C10H2F4O2S (P-1, #2) was studied in DD-RSH-CAM, where its computed minimum vertical band gap equals 6.307 eV.
Within hybrid DFT (HSE06), ordered Sn0.5Si0.375Ge0.125 (P3m1, #156) ((0001) in-plane biaxial strain of -0.75%) is found to have a computed minimum vertical band gap of 0.874 eV, a total energy per atom referenced to zero strain of 1.592 meV atom⁻¹ and a ⟨σ∥⟩ (tension positive) of -1.189 GPa.
Co4P4Se3S (R3, #146) was studied in HSEsol, where its computed minimum vertical band gap equals 2.106 eV and its harmonic mean of the directional hole effective masses equals 0.314 mₑ.
Within GW (G₀W₀@PBE), LiTaTe2 (P63/mmc) is found to have a computed minimum vertical band gap of 1.314 eV.
Within evGW0@r2SCAN, Ba2ZnO3 (Immm, #71) (uniaxial [100] strain of -1%) is found to have a computed minimum vertical band gap of 2.175 eV.
Within M11, Cs2KRbMg2Cd2Sb4 (Fmm2, #42) is found to have a computed minimum vertical band gap of 4.896 eV.
Cs4CdAs2 (R-3m, #166) was studied in WC, where its computed minimum vertical band gap equals 0.807 eV.
PbZn3S4 (R3m, #160) (constrained to the PbZn3Se4 lattice) was studied in DFT (PBEsol), where its computed minimum vertical band gap equals 1.071 eV.
Within hybrid DFT (HSE06), La2SiO5 (C2/c, #15) ((001) in-plane biaxial strain of +3%) is found to have a computed minimum vertical band gap of 5.543 eV.
Within GW (G₀W₀@r2SCAN), ScNbO4 (Cmmm, #65) is found to have a computed minimum vertical band gap of 3.712 eV. As measured, ScNbO4 (monoclinic wolframite-type, P2/c) has a band gap of 4.8 eV (powder, UV-vis diffuse reflectance).
Within DD-PBE0, SrPbTeO6 (P312, #149) is found to have a computed minimum vertical band gap of 4.199 eV.
Within hybrid DFT (HSE06), YTa3O9 (Pnma) is found to have a computed minimum vertical band gap of 4.309 eV.
h-BN (P6_3/mmc, #194) (uniaxial [1-100] strain of -1.2%) was studied in rSCAN, where its computed minimum vertical band gap equals 4.186 eV. In experiments on BN (hexagonal (layered), P63/mmc), the smallest direct gap is 6.42 eV (film, 300 K, photocurrent excitation spectroscopy).
Within hybrid DFT (HSE06), Tl2VSCl5 (I4mm, #107) ((001) in-plane biaxial strain of +2%) is found to have a computed minimum vertical band gap of 2.055 eV, a total energy per atom referenced to zero strain of 0.902 meV atom⁻¹ and a ⟨σ∥⟩ (tension positive) of 0.306 GPa.
Rb2TlCl5 (I4mm) (on the lattice of Cs2TlCl5) was studied in r2SCAN+D3(BJ), where its computed minimum vertical band gap equals 2.944 eV.
In6AsP5 (P31m, #157) (sheared by +4.5% between the [11-20] and [1-100] axes) was studied in hybrid DFT (HSE06), where its computed minimum vertical band gap equals 1.135 eV, its total energy per atom referenced to zero strain equals 5.621 meV atom⁻¹ and its σ_shear equals 1.534 GPa.
Within evGW0@r2SCAN, AsCl3 (R-3, #148) is found to have a computed minimum vertical band gap of 7.087 eV.
InGaAl4Sb4P2 (Cm, #8) was studied in hybrid DFT (HSE06), where its computed minimum vertical band gap equals 0.802 eV and its median optical transition energy equals 4.476 eV.
Within GW (G₀W₀@r2SCAN), RbPbCl3 (R-3) is found to have a computed minimum vertical band gap of 5.950 eV.
Within PBE0, Cu2CdIn2Se5 (Cm) is found to have a computed minimum vertical band gap of 1.237 eV.
Within hybrid DFT (HSE06), Sb2SeO6 (Ccce) is found to have a computed minimum vertical band gap of 2.545 eV and a median optical transition energy of 6.864 eV.
orthorhombic CaZrO3 (Pnma) was studied in hybrid DFT (HSE06), where its computed minimum vertical band gap equals 5.702 eV.
cubic K2TeBr6 (Fm-3m) (-3% uniaxial strain along [001], other dimensions held) was studied in hybrid DFT (HSE06), where its computed minimum vertical band gap equals 2.837 eV, its harmonic mean of the directional hole effective masses equals 1.230 mₑ, its total energy per atom referenced to zero strain equals 1.750 meV atom⁻¹ and its σ (uniaxial, tension positive) equals -0.545 GPa.
BiTlSeTe (P-6m2, #187) was studied in r2SCAN+rVV10, where its computed minimum vertical band gap equals 0.797 eV.